Computed values

r²SCAN run on BiTe in R-3m finished: heat of formation = -0.13 eV atom⁻¹; vs lab value: BiTe (P-3m1): formation enthalpy = -34 kJ/mol, or -0.1762 eV/atom (298 K, EMF of concentration cells)
r²SCAN run on monoclinic Ba7Si21N32 in Pm, no. 6 finished: heat of formation = -1.32 eV atom⁻¹
r²SCAN run on B8 aluminium arsenide finished: heat of formation = -0.31 eV atom⁻¹; vs lab value: AlAs (F-43m): formation enthalpy = -27.8 kcal/mol (298 K)
r²SCAN run on orthorhombic HgZn17PdTe18 in Pmn21, no. 31 finished: heat of formation = -0.51 eV atom⁻¹
r²SCAN run on tetragonal Ta8W7Au6 in I4/mmm, no. 139 finished: heat of formation = -0.12 eV atom⁻¹
r2SCAN+U+rVV10 run on triclinic Bi6Cu5O12 in P-1, no. 2 finished: heat of formation = -1.08 eV atom⁻¹
r2SCAN+U run on monoclinic FeVSi2O6 in C2/c, no. 15 finished: heat of formation = -2.62 eV atom⁻¹
r2SCAN+rVV10 run on triclinic In31MoSe40S8 in P1, no. 1 finished: heat of formation = -0.62 eV atom⁻¹
r²SCAN run on tetragonal ScTaN in P4/nmm, no. 129 finished: heat of formation = -1.42 eV atom⁻¹
r²SCAN run on orthorhombic CsHf2N3 in Cmc21, no. 36 finished: heat of formation = -1.43 eV atom⁻¹
r²SCAN run on tetragonal Mn3Cu in P4/nmm, no. 129 finished: heat of formation = -0.02 eV atom⁻¹
HSE06 run on 9R-carborundum in R3m, no. 160 finished: heat of formation = -0.28 eV atom⁻¹; vs lab value: SiC (cubic, beta, F-43m): formation enthalpy = -65.3 kJ/mol, or -0.338 eV/atom (298.15 K)